Calculated properties

r2SCAN meta-GGA predicts that Al3Co5 (Im-3m, no. 229) has a heat of formation of -0.4 eV atom⁻¹.
r2SCAN meta-GGA gives InGaAl2Sb4 (P-42m) a heat of formation of -0.2 eV atom⁻¹.
HSE06 hybrid DFT gives ZnRhIrSi (F-43m, no. 216) an elastic stiffness coefficient c44 of 71.71 GPa, a Poisson's ratio from the Hill-averaged bulk and shear moduli of 0.384, a v_L (polycrystal) of 5.193 km/s, a polycrystalline transverse sound velocity of 2.252 km/s and a Debye temperature from elastic constants of 322.9 K.
OFR2 predicts that AlPt7 (Fm-3m, no. 225) (remark: doubtful) has a D(E) averaged from about 0.2 eV below to about 0.2 eV above E_F of 1.083 states/eV per atom.
vdW-DF-C09 gives PtCu3 (R-3m, no. 166) (remark: doubtful: it includes the strain energy of another functional's geometry) a heat of formation of 0.0 eV atom⁻¹. As measured, PtCu3 (Pm-3m) has a formation enthalpy of -43.19 kJ/mol (powder, direct synthesis calorimetry).
GW (G₀W₀@PBEsol) gives Ga3Al2As3P2 (Cm) (+1.5% shear strain between [001] and [010]) a calculated VBM–CBM gap of 1.8 eV.
DFT-LDA predicts that In2PbI3Cl3 (P1) (remark: doubtful: it includes the strain energy of another functional's geometry) has a heat of formation of -1.0 eV atom⁻¹.
r2SCAN meta-GGA predicts that Pb4STe3 (C2/m, no. 12) has a mean Pb-site bond distance (CN = 4) of 3.171 Å.
WC predicts that Al2Ag2MgSr (C2/m, no. 12) has a D(E) averaged from about 0.4 eV below to about 0.4 eV above E_F of 0.403 states/eV per atom.
GFN1-xTB (tight binding) predicts that GeSi9 (Imm2, no. 44) has a cell volume per atom of 22 Å^3/atom.
DFT (PBEsol) gives GaSr2BaO (P4/mmm, no. 123) a cell volume per atom of 28 Å^3/atom.
SCAN+rVV10 predicts that Sc2Si2Se7 (C2/m, no. 12) has an electron effective mass of 0.32 m0.
HSE06 hybrid DFT predicts that HgMgTe2 (P-4m2, no. 115) (biaxial ε_∥ = +1%, (001) plane) has a calculated minimum direct band gap of 1.350 eV, a total energy per atom referenced to zero strain of 0.872 meV atom⁻¹ and a mean in-plane stress σ_∥ (positive = tensile) of 0.402 GPa.
r2SCAN+rVV10 predicts that SnAl4Pt (P4/mmm, no. 123) has a heat of formation of -0.4 eV atom⁻¹.
PBEsol+SOC predicts that Al3IrCo2 (P4/mmm, no. 123) has a D(E) averaged from about 0.2 eV below to about 0.2 eV above E_F of 0.383 states/eV per atom, a maximum local spin moment of 0.202 Bohr magnetons and a maximum absolute local orbital moment of 0.011 Bohr magnetons.
HSE06 hybrid DFT predicts that HgMgS2 (P-4m2, no. 115) (-3% [100] uniaxial strain, lateral dimensions fixed) has a calculated minimum direct band gap of 1.980 eV.
DFT (PBEsol) gives MgZn5S4Se2 (P3m1) a bulk modulus of 69 GPa.
DFT (PBEsol) gives Tl2MgSeSTe2 (P1, no. 1) a hole effective mass m_h* harmonically averaged over directions of 0.088 m0, a G_VRH of 11.96 GPa, a Young's modulus (Voigt–Reuss–Hill average) of 31.03 GPa, a Poisson's ratio from the Hill-averaged bulk and shear moduli of 0.297 and a v_L (polycrystal) of 2.612 km/s.
HISS gives Bi2ZnSr2 (Cmc21, no. 36) a calculated VBM–CBM gap of 0.6 eV.
MACE-MPA-0 (machine-learned potential) predicts that C49 HfGe2 has a cell volume per atom of 18 Å^3/atom. Experiment gives it a volume of 18.03 Å³/atom (diffraction).
DFT (PBEsol) predicts that YInW2O8 (P-3m1) (remark: without LO-TO splitting) has a highest-frequency Γ mode without LO–TO splitting of 981 cm⁻¹.
DFT (PBEsol) predicts that Zn3CdO4 (P-4m2, no. 115) (-0.5% strain applied along the [001] axis) has a total energy per atom referenced to zero strain of 0.048 meV atom⁻¹ and a uniaxial tensile stress (negative in compression) of -0.238 GPa.
r2SCAN+D3(BJ) gives GeH3Cl (Cmc21, no. 36) (at p = 6 GPa) a softest optical mode frequency at q = 0 (negative if unstable) of 65.86 cm⁻¹.
DFT-LDA predicts that Te (C2, no. 5) has a calculated VBM–CBM gap of 0.0 eV. When Te (P3221) is measured, the band gap is 0.32 eV.
r2SCAN meta-GGA predicts that antifluorite Mg2Si (+1% strain applied along the [111] axis) has a total energy per atom referenced to zero strain of 0.765 meV atom⁻¹ and a uniaxial tensile stress (negative in compression) of 1.154 GPa.
DFT (PBEsol) gives Zn4Cu6VTa (I4/mmm, no. 139) (remark: doubtful) an energy relative to the composition-weighted average of TaCu3Zn2 and VCu3Zn2 in their P4/mmm forms of -1.953 meV atom⁻¹.
revTPSS gives tetragonal zircon BiVO4 (I41/amd) (-0.8% biaxial strain in the (001) plane) a total energy per atom referenced to zero strain of 1.431 meV atom⁻¹ and a mean in-plane stress σ_∥ (positive = tensile) of -1.639 GPa.
r2SCAN meta-GGA gives Pd2RbCs3H8 (P-4, no. 81) (remark: doubtful) a hole effective mass m_h* harmonically averaged over directions of 8.324 m0.
r2SCAN meta-GGA gives MgSrAsBr (P4/nmm, no. 129) a calculated VBM–CBM gap of 2.0 eV.
r2SCAN0 predicts that WTa2O8 (Cm, no. 8) has a calculated VBM–CBM gap of 4.0 eV.
AM05 gives PdCo2Ni (P4mm, no. 99) a cell volume per atom of 11 Å^3/atom.
r2SCAN meta-GGA predicts that TeCl3 (Cm) has a calculated minimum direct band gap of 3.040 eV.